SrGeV2O8 [C2/m, #12]
functional: r2SCAN meta-GGA
static dielectric constant: 11.1

Cu2CdTiS4 [I-42m, #121]
functional: N12
remark: doubtful
static dielectric constant: 13.4

Y2InCu3O6 [C2/m], at 8 GPa
functional: r2SCAN meta-GGA
static dielectric constant: 9.4

akimotoite (MgSiO3) [R-3, #148]
functional: r2SCAN meta-GGA
static dielectric constant: 9.2
lab value: MgSiO3 (phase not stated): static permittivity = 6 (ceramic, at 1 MHz)

RbNa2F3 [Immm, #71]
functional: DFT (PBEsol)
static dielectric constant: 7.1

CsLi2F3 [I4/mmm]
functional: r2SCAN+D3(BJ)-ATM
static dielectric constant: 10.6

ordered Mg0.5Cd0.5O [R-3m, #166]
functional: r2SCAN+D4
static dielectric constant: 14.1

zincblende BP, -2% uniaxial strain along [110]
functional: r2SCAN+D3(BJ)-ATM
static dielectric constant: 8.9
lab value: unstrained BP (cubic, F-43m): static permittivity = 11 (298 K)

PdF4 [Fdd2, #43], +2.4% biaxial strain in the (001) plane, other dimensions held
functional: r2SCAN+D3(BJ)-ATM
remark: doubtful
static dielectric constant: 5.0

B8 MgTe
functional: DFT-LDA
static dielectric constant: 18.8
lab value: MgTe (β, wurtzite, P63mc): static permittivity = 6.1

NaAlSe2 [I-42d, #122]
functional: DFT (PBEsol)
static dielectric constant: 8.3

LaCN2I [P2_1/m, #11]
functional: DFT (PBEsol)
static dielectric constant: 15.3

In2SeBr4 [I4/mmm, #139]
functional: DFT-LDA
remark: doubtful
static dielectric constant: 20.3

NaScPb2O6 [R3, #146], +0.5% biaxial strain in the (10-10) plane
functional: DFT (PBEsol)
remark: doubtful
static dielectric constant: 16.4

PbBi2HfO6 [R3, #146]
functional: DFT (PBEsol)
static dielectric constant: 45.0

elpasolite K2LiAlH6
functional: r2SCAN meta-GGA
static dielectric constant: 9.0

GaAl4P5 [I-4m2], on the lattice of GaAl4As5
functional: DFT (PBEsol)
static dielectric constant: 12.0

Cs2SrZn2Se2S2 [C2/m]
functional: r2SCAN meta-GGA
static dielectric constant: 9.3

CsIBr2 [P6_3/mmc, #194]
functional: DFT (PBEsol)
static dielectric constant: 5.6

HfZr2GeO8 [P-42m, #111]
functional: DFT (PBEsol)
static dielectric constant: 21.0

TiPtO4 [I41md]
functional: DFT (PBEsol)
remark: doubtful
static dielectric constant: 37.9

Ca3SnF2 [Cmcm, #63], +1.6% biaxial strain in the (001) plane, other dimensions held
functional: r2SCAN meta-GGA
remark: doubtful
static dielectric constant: 22.8

InAl4P3As2 [R3m, #160]
functional: r2SCAN meta-GGA
static dielectric constant: 10.3

BaZnOPo [P6_3mc, #186]
functional: r2SCAN meta-GGA
remark: doubtful: two programs disagree under PBEsol
static dielectric constant: 12.9

Fr2AsIBr4 [I4mm, #107], on the lattice of Fr2PIBr4
functional: DFT (PBEsol)
static dielectric constant: 7.9

InAl3P2As2 [R3m], +2% biaxial strain in the (0001) plane
functional: r2SCAN meta-GGA
static dielectric constant: 10.9

Sc4InAl2N7 [R3m]
functional: DFT (PBEsol)
static dielectric constant: 37.0

AlN [F-43m, #216]
functional: DFT-LDA
static dielectric constant: 8.3
lab value: AlN (F-43m): static permittivity = 8.07 (film, from the ellipsometric dielectric function)

LuNbO4 [P4/nbm, #125]
functional: r2SCAN meta-GGA
static dielectric constant: 22.0
lab value: LuNbO4 (C2/c): static permittivity = 17.4 (ceramic, microwave frequency (GHz))

MgY2HfO6 [R3]
functional: DFT (PBEsol)
static dielectric constant: 15.7

PbCO2Cl [C2/m, #12], +1% biaxial strain in the (010) plane
functional: r2SCAN meta-GGA
static dielectric constant: 30.7

SrCa2SSe2 [Immm, #71]
functional: r2SCAN meta-GGA
static dielectric constant: 11.2